First-principles data

Task: estimate the PET-OMat-S (machine-learned potential) result for cubic Ti3Zn in Pm-3m.
Answer: formation energy -0.1 eV/atom

Q: What does WC give for cubic Mn4Zn3Pd in Im-3m?
A: The magnetic moment is 0.0 μB/atom.

Task: estimate the SevenNet-0+D3(BJ) (machine-learned potential) result for γ-InSe (under uniaxial strain of -2% in the [0001] direction).
Answer: volume 29 Å³/atom

Task: estimate the PBE result for hexagonal CoPdGe in P-62m.
Answer: volume 14 Å³/atom

Q: What does r²SCAN give for SrFePO5 in C2?
A: The calculated gap between filled and empty bands at the mesh's k-points, which can be wider than the band gap (0 if under 0.1 eV) is 1.50 eV.

Task: estimate the PET-OMat-S (machine-learned potential) result for tetragonal KCdSb in P4/nmm (biaxially strained by +2% in the (001) plane) (remark: without LO-TO splitting).
Answer: highest zone-center phonon 129 cm-1

Task: estimate the PBEsol result for rhombohedral Li3BiS3 in R3c (at 5 gigapascals).
Answer: change in volume -13.55 %

Q: What does GFN1-xTB (tight binding) give for hexagonal W3MoS8 in P-6m2 (at 6 gigapascals)?
A: The volume is 16 Å³/atom.

Task: estimate the PBE result for cubic MoRu3 in Pm-3m.
Answer: volume 14 Å³/atom

Q: What does PBEsol give for Mo2SiGe3 in Pm (at 5 GPa)?
A: The density of states within about 0.4 eV of the Fermi level is 0.129 states/eV per atom.

Task: estimate the GFN1-xTB (tight binding) result for cubic InB3P4 in P-43m (uniaxial strain ∥ [111]: +2.4%, transverse dimensions constant).
Answer: energy relative to the unstrained cell 4.993 meV/atom and uniaxial stress, positive in tension 4.240 GPa

Q: What does PBE+U give for orthorhombic CdMn2O5 in Cmcm?
A: The magnetic moment is 0.8 μB/atom.

Q: What does PBEsol give for orthorhombic IrCo3 in Cmmm (biaxially strained by +3% in the (001) plane)?
A: The volume is 12 Å³/atom.

Task: estimate the MACE-MPA-0 (machine-learned potential) result for tetragonal Ba2GaTaO6 in P4/mmm (+2.4% equibiaxial strain in (100), other strain components zero).
Answer: lowest optical phonon at the zone centre (negative if imaginary) -124.5 cm⁻¹

Q: What does r²SCAN give for HfNi4Sn in F-43m (+1% biaxial strain in the (001) plane)?
A: The density of states within about 0.2 eV of the Fermi level is 0.826 states/eV per atom, the energy relative to the unstrained cell is 2.009 meV/atom and the mean in-plane stress, positive in tension is 2.480 GPa.

Task: estimate the PBEsol result for tetragonal ZrSF2 in P4/mmm.
Answer: shear modulus (Hill average) 42.88 GPa, Young's modulus (Hill average) 111.8 GPa, elastic constant C11 232.3 GPa, elastic constant C12 11.07 GPa and elastic constant C13 14.49 GPa

In experiments on ZrP2 (Pnma), the volume is 16.69 Å³/atom (diffraction).
Q: What does PBE give for hexagonal ZrP2 in P6/mmm?
A: The volume is 16 Å³/atom.

Task: estimate the PBEsol result for ZrO2 in Pbcn.
Answer: hole mass (harmonic mean over directions) 2.007 m_e and highest zone-centre vibration of the computed cell 755.9 cm⁻¹

Q: What does PBEsol give for trigonal TiSiC2 in P3m1?
A: The elastic constant C33 is 361.3 GPa, the elastic constant C44 is 45.40 GPa, the Poisson's ratio (Hill average) is 0.316, the longitudinal speed of sound in a polycrystal is 9.127 km/s, the transverse speed of sound in a polycrystal is 4.738 km/s and the elastic Debye temperature is 698.1 K.

Q: What does PET-OMat-S+D3(BJ) (machine-learned potential) give for trigonal InGa3Te2Se2 in P3m1?
A: The lowest optical phonon at the zone centre (negative if imaginary) is 18.12 cm⁻¹.

As measured, unstrained PbTe (Fm-3m) has a band gap of 0.29 eV (powder, diffuse reflectance).
Task: estimate the GW (G0W0@PBE) result for rock-salt PbTe in Fm-3m (under uniaxial strain of -1% in the [001] direction).
Answer: calculated band gap 1.1 eV

Experiment gives Si3N4 (P63/m) at ambient pressure a highest zone-centre phonon of 1047 cm⁻¹ (Raman).
Q: What does r²SCAN give for beta-Si3N4 (at 15 gigapascals) (remark: without LO-TO splitting)?
A: The highest zone-center phonon is 1135 cm-1.

Q: What does PBE give for RbZnScN2 in P-4m2?
A: The calculated band gap is 0.8 eV.

Q: What does GFN1-xTB (tight binding) give for orthorhombic Al4PAs3 in Amm2 (-2.4% equibiaxial strain in (001), other strain components zero)?
A: The energy relative to the unstrained cell is 12.42 meV/atom and the mean in-plane stress, positive in tension is -4.092 GPa.

Q: What does PBE give for monoclinic AuCu2Sn3 in Cm (biaxially strained by -0.75% in the (001) plane)?
A: The density of states within about 0.4 eV of the Fermi level is 0.378 states/eV per atom, the energy relative to the unstrained cell is 0.764 meV/atom and the mean in-plane stress, positive in tension is -0.823 GPa.

Q: What does PBEsol give for rhombohedral MnCrTi2O6 in R3?
A: The density of states within about 0.2 eV of the Fermi level is 0.334 states/eV per atom, the spin polarisation near the Fermi level is -95.32 % and the largest spin moment on one atom is 4.152 μB.

Task: estimate the B3LYP result for hexagonal PbSiC2 in P6_3mc.
Answer: calculated band gap 2.2 eV

Task: estimate the rSCAN result for hexagonal MoIr in P-6m2.
Answer: density of states within about 0.2 eV of the Fermi level 0.756 states/eV per atom, mean Fermi velocity 5.969 10⁵ m/s and energy relative to the P-3m1 structure -320.2 meV/atom

Q: What does HSE06 give for rhombohedral TiSn3S8 in R-3m (under uniaxial strain of +2% in the [11-20] direction)?
A: The calculated smallest direct gap is 1.275 eV.

Q: What does PBEsol give for monoclinic MgSiO3 in C2/m (+2% equibiaxial strain in (001), other strain components zero) (remark: doubtful)?
A: The hole mass (harmonic mean over directions) is 5.573 m_e.

Task: estimate the LDA result for rhombohedral Hf3Zr3AlGe in R-3.
Answer: density of states within about 0.4 eV of the Fermi level 1.123 states/eV per atom

Q: What does PBE give for a sheet of BiSbTe3?
A: The ionization potential is 5.2 eV.